DFT results

With SevenNet-l3i5 (machine-learned potential), we obtain for calcium copper gold nitride (Ca2CuAuN) (P4/mmm, no. 123) a volume per atom of 19 Å3/atom.
Experimentally, HfS3 (P21/m) has a = 5.114, b = 3.608, c = 8.974 Å (monoclinic ZrSe3-type, powder XRD, on the paper's own axes) and a density of 5.7 g/cm³. With r2SCAN+D3(BJ), we obtain for hafnium sulfide (HfS3) (P21/m, no. 11) a unit-cell parameter a of 5.087 angstrom, a unit-cell parameter b of 3.584 angstrom, a c-axis length of 8.950 angstrom, a ρ of 5.635 g/cm^3, a mean NN distance of 2.321 angstrom and an interaxial angle β in the conventional cell of 97.34 degrees.